Computed values

SevenNet-0 (machine-learned potential) predicts that Zr₄RuPd (P4/mmm) has a volume of 20 Å³ per atom.

r2SCAN gives CsNO3 (Pmmn) a volume of 18 Å³ per atom. Experimentally, CsNO3 (P31) has a volume of 17.70 Å³/atom (diffraction).

PBEsol+D3 predicts that BaAsH (P2₁/m) has a volume of 24 Å³ per atom.

PBEsol predicts that CsI₂ (C2/m) has a volume of 52 Å³ per atom.

r2SCAN predicts that Ga₄AlN₂As₃ (R3m) has a volume of 18 Å³ per atom.

PET-OMAD-S (machine-learned potential) predicts that ScAl₂N₃ (Imm2) has a volume of 12 Å³ per atom.

r2SCAN gives Hg4Be3Se2Te5 (R3m) a volume of 28 Å³ per atom.

OFR2 predicts that Sn₃Ge₅ (Pmm2) has a volume of 27 Å³ per atom.

MACE-MPA-0 (machine-learned potential) predicts that CrPd₂Zn (Fmmm) has a volume of 15 Å³ per atom.

r2SCAN+D3(BJ) predicts that Mg₂AsPS₆ (R3) has a volume of 21 Å³ per atom.

r2SCAN predicts that TiAg₂Sb (P4/mmm) has a volume of 19 Å³ per atom.

LDA gives Hf3TiN4 (Cmmm) a volume of 11 Å³ per atom.

r2SCAN-L gives CaZn₂In (Fm3̄m) a volume of 21 Å³ per atom.

PET-OMat-S (machine-learned potential) predicts that Ta2Mo (C2/m) has a volume of 17 Å³ per atom.

PET-OMat-S (machine-learned potential) predicts that Si₂N₂O (Cmc2₁) (-1% strain applied along the [001] axis) has a volume of 12 Å³ per atom. In experiments on unstrained Si2N2O (Cmc21), the volume is 11.76 Å³/atom (diffraction).

r2SCAN+rVV10 gives RbTlI₂O₆ (Pm) a volume of 18 Å³ per atom.

r2SCAN gives GaB₃Sb₂As₂ (Cm) (+1% strain applied along the [010] axis) a volume of 18 Å³ per atom.

PBEsol gives CaIrP (P6̄m2) a volume of 19 Å³ per atom.

AM05 gives BaMnGa₂Ge (P4/mmm) a volume of 20 Å³ per atom.

N12 predicts that KZnAs (P4/nmm) has a volume of 24 Å³ per atom. As measured, KZnAs (P63/mmc) has a volume of 26.43 Å³/atom (diffraction).

PBEsol predicts that BaPbBO₃Br (P3) (biaxial ε∥ = -1.2%, (0001) plane) has a volume of 22 Å³ per atom.

rVV10 predicts that C₅N₄ (R3c) (under 1.5 GPa pressure) has a volume of 13 Å³ per atom.

r2SCAN+D3(BJ) predicts that SO2 (P1) (at 1 GPa) has a volume of 16 Å³ per atom. When SO2 (Aea2) at ambient pressure is measured, the volume is 18.45 Å³/atom (143 K, diffraction).

r2SCAN+D3(BJ) predicts that Ca₄AsSe₂Cl (I4/mmm) has a volume of 26 Å³ per atom.